DFT results

With DFT (PBEsol), we obtain for monoclinic Ni₃Sn₂Bi₂ in C2/m, no. 12 a formation energy of -0.12 eV per atom.
Calculations on trigonal TiSn₂NbS₈ in P3m1, no. 156 with PBE+D3(BJ) yield a formation energy of -0.88 eV per atom.
With PBE+D4, we obtain for monoclinic BiSb₃Te₆ in Cm, no. 8 (remark: doubtful: it includes the strain energy of another functional's geometry) a formation energy of -0.16 eV per atom.
With DFT (PBE), we obtain for monoclinic Ta₃NbGe₂Se₂ in C2, no. 5 a formation energy of -0.38 eV per atom.
With MACE-MPA-0 (machine-learned potential), we obtain for a freestanding sheet of alpha-titanium tribromide (1-layer slab) (remark: doubtful: it includes the strain energy of another functional's geometry) a formation energy of -1.40 eV per atom.
Calculations on LiBi7SbInTe14 in Pm with DFT-LDA yield a formation energy of -0.27 eV per atom.
With MACE-MPA-0 (machine-learned potential), we obtain for monoclinic Al₃InN₄ in Cm, no. 8 a formation energy of -1.02 eV per atom.
Calculations on Pb2HfTiO6 in P4/mmm with MACE-MPA-0 (machine-learned potential) yield a formation energy of -2.56 eV per atom.
With DFT-LDA, we obtain for a freestanding sheet of Janus PtSSe (1-layer slab) (remark: doubtful: it includes the strain energy of another functional's geometry) a formation energy of -0.37 eV per atom.
Calculations on zinc blende gallium phosphide with DFT (PBEsol) yield a formation energy of -0.41 eV per atom. When it is measured, the formation enthalpy is -103.2 kJ/mol (298 K, tin solution calorimetry).
With DFT-LDA, we obtain for trigonal Rh₃AgCu₄ in P3m1, no. 156 (remark: doubtful: it includes the strain energy of another functional's geometry) a formation energy of 0.12 eV per atom.
Calculations on trigonal TiSnSi₂O₈ in P3m1, no. 156 with optB88-vdW (remark: doubtful: it includes the strain energy of another functional's geometry) yield a formation energy of -2.42 eV per atom.